YAgO2 (space group R-3m) by r2SCAN → volume per atom 16.5 Å^3/atom
Mn13Si3 (space group P4mm) by r2SCAN → volume per atom 12.5 Å^3/atom
Ni(NH3)2C2O4 (space group C2/c) by r²SCAN+rVV10 → volume per atom 9.8 Å^3/atom; vs experiment: volume 10.17 Å³/atom (293 K, diffraction)
HfTi2C3 (space group P-3m1) by r2SCAN → volume per atom 10.9 Å^3/atom